Compound, Symmetry, Case, Functional, Remark, Result, measured
hexagonal Pd2AgCu2In, #187, P = 12 GPa, r2SCAN, -, a-axis lattice constant 4.277 Å; cell length c 5.360 Å; ρ_calc 11.00 g/cm³; mean NN distance 2.539 Å; smallest first-neighbour distance of indium 2.469 Å; d_max from In to its first coordination shell 2.810 Å, -
tetragonal mercurous fluoride, #139, P = 1 GPa, HSE06+D3, -, average volume per atom 18.5 A^3/atom, HgF (I4/mmm) at ambient pressure: volume = 18.25 Å³/atom (diffraction)
monoclinic ZrTi2VC4, #12, -2.4% (001) biaxial strain, PET-MAD-S 1.6 (machine-learned potential), -, average volume per atom 10.3 A^3/atom, -
hexagonal BaPd3Ni2, #191, -, r2SCAN, without LO-TO splitting, highest-frequency Γ mode without LO–TO splitting 253 cm^-1, -
orthorhombic Ru2RhAgAl6, #38, -, PET-OMat-S (machine-learned potential), -, bulk modulus 150 GPa, -
trigonal Ta2WSiC4, #156, -, PET-OMAD-S (machine-learned potential), -, GH 70.85 GPa; Young's modulus (Voigt–Reuss–Hill average) 192.4 GPa; elastic modulus C11 330.3 GPa; elastic modulus C12 160.2 GPa; elastic modulus C13 161.3 GPa; elastic modulus C33 410.8 GPa, -
tetragonal YPd2Pb2, #139, -, LDA, -, formation energy from the elements -0.36 eV atom⁻¹, -
TiRuCoAl, Pmmm, -, LDA, -, average volume per atom 12.5 A^3/atom, -